Simulation summary

Hf4Ti3N7 in No. 12, -1% uniaxial strain along [010] | r2SCAN meta-GGA | mean atomic volume: 10.7 Å³ per atom
GeSi4C4Sn in No. 156, at 2 GPa | r2SCAN+rVV10 | mean atomic volume: 12.9 Å³ per atom
WMo3S2Se6 in No. 8, -4.5% biaxial strain in the (100) plane | GFN1-xTB (tight binding) (remark: doubtful: it relaxed to a cell whose proportions differ from the given one's by over 8%) | mean atomic volume: 17.7 Å³ per atom
ordered AlAs0.5P0.5 in No. 115 | r2SCAN meta-GGA | mean atomic volume: 21.7 Å³ per atom
Pb2TiSnO6 in No. 123, at 5 GPa | PET-MAD-S 1.6 (machine-learned potential) | mean atomic volume: 12.6 Å³ per atom
hafnium disulphide in No. 186 | DFT-LDA | mean atomic volume: 20.9 Å³ per atom
Zr4TiC2N3 in No. 139 | DFT (PBEsol) | mean atomic volume: 11.7 Å³ per atom
Zr2GeSiO8 in Cmm2 | PET-OMat-S (machine-learned potential) | mean atomic volume: 10.9 Å³ per atom
LuPb2AsS6 in No. 123 | SevenNet-0 (machine-learned potential) | mean atomic volume: 24.5 Å³ per atom
ScBa2NbO6 in P4/mmm, +4.5% biaxial strain in the (001) plane | DFT (PBEsol) | mean atomic volume: 14.8 Å³ per atom
YScAlN3 in No. 107 | DFT (PBE) | mean atomic volume: 12.0 Å³ per atom
YAgGe in P-62m, -1% uniaxial strain along [11-20] | PET-OMat-S (machine-learned potential) | mean atomic volume: 20.9 Å³ per atom
HfZrTi2O8 in Pm, -1% biaxial strain in the (001) plane | DFT (PBE) | mean atomic volume: 11.7 Å³ per atom
FeCo3 in No. 65, -1.2% biaxial strain in the (001) plane | DFT (PBEsol) | mean atomic volume: 10.5 Å³ per atom
rutile-type zirconium oxide in No. 136 | SevenNet-0 (machine-learned potential) | mean atomic volume: 13.3 Å³ per atom [observed: ZrO2 (P21/c): volume = 11.73 Å³/atom (298 K, diffraction)]
Sr4V2O7 in No. 64 | PBE+U | mean atomic volume: 15.0 Å³ per atom
MnFe4Pt2Ni3 in No. 6 | DFT (PBE) | mean atomic volume: 12.6 Å³ per atom
W8CoPdSi2 in No. 89 | DFT (PBEsol) | mean atomic volume: 14.5 Å³ per atom
γ-indium(II) selenide | PET-MAD-S 1.6+D3(BJ) (machine-learned potential) | mean atomic volume: 29.2 Å³ per atom
Cu2Si in No. 194, at 6 GPa | DFT (PBE) | mean atomic volume: 12.2 Å³ per atom
delta-Al3Ni2 | DFT (PBE) | mean atomic volume: 13.9 Å³ per atom
WTiO4 in Cmmm | DFT (PBE) | mean atomic volume: 11.1 Å³ per atom
MgZnO2 in P3m1, -1.5% biaxial strain in the (0001) plane | SevenNet-l3i5 (machine-learned potential) | mean atomic volume: 12.1 Å³ per atom
MgZnSnO4 in No. 74, at 3 GPa | PET-OMAD-S (machine-learned potential) | mean atomic volume: 11.5 Å³ per atom